Simulation summary

Crystal, Space group, Case, Method, Remark, Result, measured
rhombohedral TaTiC, "R3m, #160", -, WC, -, average DOS within approximately ±0.4 eV of the Fermi level 0.674 states/eV per atom, -
rhombohedral Ti₇W₆, "R3̄m, #166", -, r2SCAN+rVV10, -, average DOS within approximately ±0.4 eV of the Fermi level 1.083 states/eV per atom, -
FeGe2, P4/mmm, spins alternating (110) planes, hybrid DFT (HSE06), -, average DOS within approximately ±0.4 eV of the Fermi level 0.369 states/eV per atom; maximum spin magnetic moment on a single atom 2.354 Bohr magnetons, "FeGe2 (tetragonal Al2Cu type, I4/mcm): ordered moment = 1.2 μB (for Fe)"
Ba4NiBiO8, Cmmm, "+4.5% uniaxial strain along [001], other dimensions held", AM05, -, average DOS within approximately ±0.4 eV of the Fermi level 0.445 states/eV per atom, -
orthorhombic TaWV₂S₈, "Pmm2, #25", spins alternating (010) planes, rev-vdW-DF2, -, average DOS within approximately ±0.4 eV of the Fermi level 0.551 states/eV per atom; near-E_F spin polarization -3.44 %; maximum spin magnetic moment on a single atom 0.713 Bohr magnetons; total energy referenced to the ferromagnetically initialised calculation 0.01 meV per V atom, -
triclinic In₄BiAs₂, "P1, #1", on the lattice of Sn4BiAs2, DFT (PBEsol), -, average DOS within approximately ±0.4 eV of the Fermi level 0.385 states/eV per atom, -
monoclinic ordered YSn₀.₇₅Si₁.₂₅, "C2, #5", -, DFT (LDA), -, average DOS within approximately ±0.4 eV of the Fermi level 0.417 states/eV per atom, -
tetragonal ZrNbW₄Cr₂N₄, "I4mm, #107", +1.2% uniaxial strain along [001], OFR2, -, average DOS within approximately ±0.4 eV of the Fermi level 0.368 states/eV per atom, -
monoclinic Fe₂S₃N, "Cc, #9", -, BEEF-vdW, -, average DOS within approximately ±0.4 eV of the Fermi level 0.322 states/eV per atom; near-E_F spin polarization -26.15 %; maximum spin magnetic moment on a single atom 0.408 Bohr magnetons, -
tetragonal RuFeCoGa, "P4₂/mmc, #131", -, v2-sregTM, -, average DOS within approximately ±0.4 eV of the Fermi level 0.628 states/eV per atom; near-E_F spin polarization 14.25 %; maximum spin magnetic moment on a single atom 2.775 Bohr magnetons, -
Ti3Ni4Ge2Si2, Immm, "+2% biaxial strain in the (001) plane, other dimensions held", DFT (PBEsol), -, average DOS within approximately ±0.4 eV of the Fermi level 0.581 states/eV per atom; ΔE vs. the undeformed cell 11.88 meV/atom; mean in-plane stress σ_∥ (positive = tensile) 7.798 GPa, -
Gd3AlO, P-4m2, -, DFT (PBEsol), -, average DOS within approximately ±0.4 eV of the Fermi level 1.062 states/eV per atom; maximum spin magnetic moment on a single atom 6.918 Bohr magnetons, -
NiAu2, Cmcm, -, DFT (LDA), doubtful, average DOS within approximately ±0.4 eV of the Fermi level 1.148 states/eV per atom, -
rhombohedral Zr₃TaV₈, "R3m, #160", -, hybrid DFT (HSE06), -, average DOS within approximately ±0.4 eV of the Fermi level 1.206 states/eV per atom, -
tetragonal IrRuNi₄Al₆, "I4mm, #107", -, MS2, -, average DOS within approximately ±0.4 eV of the Fermi level 0.391 states/eV per atom, -
triclinic Ti₈FeCo₃In₄, "P1, #1", at 12 GPa, TM, -, average DOS within approximately ±0.4 eV of the Fermi level 0.868 states/eV per atom, -
monoclinic ordered Ta₀.₂₅Nb₀.₇₅C, "P2₁/m, #11", at 3 GPa, WC, -, average DOS within approximately ±0.4 eV of the Fermi level 0.357 states/eV per atom, -
cubic FeNi₂Ga, "Fm3̄m, #225", spins tetrahedral, DFT (PBEsol), -, average DOS within approximately ±0.4 eV of the Fermi level 1.063 states/eV per atom; maximum spin magnetic moment on a single atom 2.700 Bohr magnetons; energy referenced to the calculation started from parallel spins 88.09 meV per Fe atom, -
orthorhombic CV₂, "Pbcn, #60", at 5 GPa, hybrid DFT (HSE06), -, average DOS within approximately ±0.4 eV of the Fermi level 0.336 states/eV per atom, -
monoclinic CrAu₅, "C2/m, #12", -1% uniaxial strain along [001], DFT (PBEsol), -, average DOS within approximately ±0.4 eV of the Fermi level 0.437 states/eV per atom; maximum spin magnetic moment on a single atom 3.520 Bohr magnetons; ΔE vs. the undeformed cell 0.735 meV/atom; uniaxial stress (tension positive) -1.341 GPa, -
monoclinic Zr₃MoSe₂Te₆, "P2/m, #10", -, mBEEF, -, average DOS within approximately ±0.4 eV of the Fermi level 0.506 states/eV per atom, -
orthorhombic Pd₆AuCu₂Sn₃, "Pmmm, #47", -1.5% biaxial strain in the (010) plane, optB88-vdW, -, average DOS within approximately ±0.4 eV of the Fermi level 0.456 states/eV per atom, -
monoclinic TiNbS₄, "C2/m, #12", -, LDA+U, -, average DOS within approximately ±0.4 eV of the Fermi level 0.350 states/eV per atom, -
orthorhombic CdSnSb₂, "Pmn2₁, #31", -, DFT (PBEsol), -, average DOS within approximately ±0.4 eV of the Fermi level 0.159 states/eV per atom; total-energy difference E − E(ordered I4̄2d) 33.74 meV/atom, -
Hf4GaC3, P63/mmc, -, OFR2, -, average DOS within approximately ±0.4 eV of the Fermi level 0.206 states/eV per atom, -
orthorhombic Nb₂WVS₈, "Pmm2, #25", -, r2SCAN-L, -, average DOS within approximately ±0.4 eV of the Fermi level 0.372 states/eV per atom; maximum spin magnetic moment on a single atom 1.158 Bohr magnetons, -
trigonal HfZr₂Mn₃, "P3̄m1, #164", no spin, DFT (r2SCAN), "doubtful: the average over energy may be far from the value at the Fermi level itself, and can even change the other way", average DOS within approximately ±0.4 eV of the Fermi level 1.447 states/eV per atom, -
PuAl3, Pm-3m, -, DFT (PBEsol), -, average DOS within approximately ±0.4 eV of the Fermi level 1.075 states/eV per atom; shear modulus (VRH average) 68.84 GPa; Young's modulus (Voigt–Reuss–Hill average) 163.3 GPa; maximum spin magnetic moment on a single atom 4.832 Bohr magnetons; isotropic Poisson ratio (VRH) 0.186; longitudinal wave speed c_L in a polycrystal 4.963 km s⁻¹, -
trigonal CaPb₂Nb₃O₉, "P3̄m1, #164", -, DFT (PBEsol), -, average DOS within approximately ±0.4 eV of the Fermi level 0.343 states/eV per atom, -
trigonal ordered Cd₂SnS₁.₅Te₁.₅, "P3m1, #156", -, TASK, -, average DOS within approximately ±0.4 eV of the Fermi level 0.115 states/eV per atom, -
rhombohedral Sc₃Ti₅N₈, "R3̄m, #166", +2% uniaxial strain along [1-100], DFT (r2SCAN), -, average DOS within approximately ±0.4 eV of the Fermi level 0.358 states/eV per atom; ΔE vs. the undeformed cell 5.341 meV/atom; uniaxial stress (tension positive) 8.597 GPa, -
Ba2AgIn2O6, C2/m, -, DFT (r2SCAN), -, average DOS within approximately ±0.4 eV of the Fermi level 0.211 states/eV per atom, -